Computed values

We ran PBE+D3(BJ) on V₂Hf₃Se₈Te₂ (P3m1) and found that its net spin moment is 0.15 μB/atom.
We ran MACE-MPA-0 (machine-learned potential) on LuLiO₂ (R-3m) (remark: without LO-TO splitting) and found that its highest Γ-point phonon frequency is 506 cm^-1.
We ran MACE-MPA-0 (machine-learned potential) on cadmium zirconate (Pm-3m) and found that its GH is 45.05 GPa, its aggregate Young's modulus Y (VRH) is 123.4 GPa, its c11 is 288.2 GPa, its c12 is 93.45 GPa, its c44 is 25.31 GPa and its Poisson's ratio (Voigt–Reuss–Hill average) is 0.370.
In experiments on K3Sb (P63/mmc), the band gap is 1.1 eV (hexagonal, n-type photocathode). When hexagonal potassium antimonide is calculated with PBEsol0, the computed direct band gap is 1.665 eV.
When Zn₈S₅Se₃ (P3m1) is calculated with Stillinger-Weber (force field), the c44 is 28.06 GPa, the Poisson's ratio (Voigt–Reuss–Hill average) is 0.339, the longitudinal sound speed in the polycrystalline material is 5.225 km/s, the polycrystalline shear wave velocity is 2.580 km/s and the θD from elastic constants is 312.7 K.
We ran DFT (r2SCAN) on wurtzite SiGe (P6₃mc) and found that its volume per atom is 21.3 Å³ per atom.
We ran DFT-PBE on LuTiO3Cl (C2/m) (+0.8% biaxial strain in the (010) plane) and found that its E_strain is 0.742 meV per atom and its average in-plane stress (tensile positive) is 1.216 GPa.
When Ir₃PtGeSi₃ (Pm) (+0.8% [010] uniaxial strain) is calculated with DFT-PBEsol, the a is 5.483 angstrom, the lattice parameter b is 3.481 angstrom, the unit-cell edge length c is 6.149 angstrom, the crystal density is 13.14 g/cm^3, the mean distance to the closest neighbouring atom is 2.417 angstrom and the minimum distance from Si to its nearest neighbors is 2.392 angstrom.
When PdNiGeSi (Pmn21) (+0.8% biaxial strain in the (001) plane) is calculated with CHGNet 0.3.0 (machine-learned potential), the volume per atom is 14.4 Å³ per atom.
We ran PBE+D3(BJ) on Bi2Se (P-3m1) (+1.2% uniaxial strain along [11-20]) and found that its ⟨ε⊥⟩ is -0.387 %.
When HfMoZr₂Si₄ (Pm) is calculated with DFT-PBEsol, the density of electronic states g(E) within roughly 0.2 eV on either side of the Fermi level is 0.552 states/eV per atom.
We ran PET-OMat-S+D3(BJ) (machine-learned potential) on MoSTe (R3m) ((0001) in-plane biaxial strain of +1.2%) and found that its volume per atom is 20.4 Å³ per atom.
We ran PET-OMat-S (machine-learned potential) on Zr2Si3C3Sn2 (R3m) and found that its formation energy per atom is 0.22 eV/atom.
When Fe2PtNi (I4/mmm) is calculated with DFT (r2SCAN) (remark: doubtful: it includes the strain energy of another functional's geometry), the formation energy per atom is -0.23 eV/atom.
Measurements on MoTe2 (P21/m) find a band gap of 0.01 eV (film, 1 layer, Arrhenius fit of resistance near charge neutrality). When β-molybdenum ditelluride ((001) in-plane biaxial strain of +2%) is calculated with PBE+D3(BJ), the computed energy band gap is 0.00 eV.
We ran Stillinger-Weber (force field) on Zn₅CdS₆ (R3m) (+2% [0001] uniaxial strain) and found that its volume per atom is 20.7 Å³ per atom.
We ran DFT (LDA) on InScO₃ (R32) and found that its computed direct band gap is 3.059 eV.
When dilead molybdate (C2/m) (-2% [010] uniaxial strain) is calculated with DFT (r2SCAN), the maximum first-shell bond length around oxygen is 2.309 angstrom and the ⟨ε⊥⟩ is 0.578 %.
When PtSnS₃Se (Ima2) is calculated with SevenNet-0 (machine-learned potential) (remark: without LO-TO splitting), the highest Γ-point phonon frequency is 313 cm^-1.
When Co2HfSi2 (I4/mmm) (-2.4% biaxial strain in the (001) plane) is calculated with DFT-PBEsol, the relative change in the (001) interplanar spacing is 1.844 %.
We ran MACE-MPA-0 (machine-learned potential) on MgZn5O6 (R3) (-2% biaxial strain in the (0001) plane) and found that its E_strain is 6.803 meV per atom and its average in-plane stress (tensile positive) is -4.490 GPa.
We ran SevenNet-l3i5 (machine-learned potential) on MnAlSn (P4/nmm) and found that its B0 is 65 GPa.
We ran DFT-PBEsol on a nanosheet of PtSSe (remark: doubtful) and found that its CBM depth below vacuum is 4.85 eV.
We ran MACE-MPA-0 (machine-learned potential) on HfWS₄ (I-4) (remark: without LO-TO splitting) and found that its highest Γ-point phonon frequency is 377 cm^-1.
When InC (P6₃/mmc) is calculated with DFT (LDA), the lowest zone-center optical phonon frequency (negative if imaginary) is 59.18 cm^-1.
In experiments on SrCl2 (Fm-3m), the electronic permittivity is 2.86 (Lorentz-oscillator analysis of infrared reflectivity) and the refractive index is 1.6. When fluorite-type SrCl2 (Fm-3m) is calculated with DFT-PBEsol, the lowest zone-center optical phonon frequency (negative if imaginary) is 140.9 cm^-1, the orientationally averaged electronic relative permittivity εr,∞ is 3.017, the zero-frequency electronic refractive index (directional average) is 1.737 and the ne − no is 0.000.
When MoW₇ (C2/m) ((001) in-plane biaxial strain of -2.4%) is calculated with EAM (force field), the volume per atom is 15.4 Å³ per atom.
We ran DFT-PBE on CuCo7 (P4/mmm) (-1% biaxial strain in the (001) plane) and found that its density of electronic states g(E) within roughly 0.2 eV on either side of the Fermi level is 1.133 states/eV per atom, its spin polarization P close to the Fermi level is -72.97 %, its highest spin magnetic moment among all atomic sites is 1.654 μB, its E_strain is 1.589 meV per atom and its average in-plane stress (tensile positive) is -2.347 GPa.
We ran rev-vdW-DF2 on Mo₂SSe₃ (Imm2) ((010) in-plane biaxial strain of -1%) and found that its hole conductivity effective mass (directional harmonic mean) is 1.022 m0, its E_strain is 3.029 meV per atom and its average in-plane stress (tensile positive) is -2.334 GPa.
We ran DFT-PBE on zinc metagermanate ilmenite (+2% [1-100] uniaxial strain) and found that its volume per atom is 10.4 Å³ per atom.
We ran DFT (r2SCAN) on Si₅GeN₈ (Cc) and found that its volume per atom is 10.7 Å³ per atom.
When SnInCu₃Ni₃ (Pmm2) is calculated with DFT-PBEsol, the density of electronic states g(E) within roughly 0.2 eV on either side of the Fermi level is 0.749 states/eV per atom, the spin polarization P close to the Fermi level is -10.49 % and the highest spin magnetic moment among all atomic sites is 0.134 μB.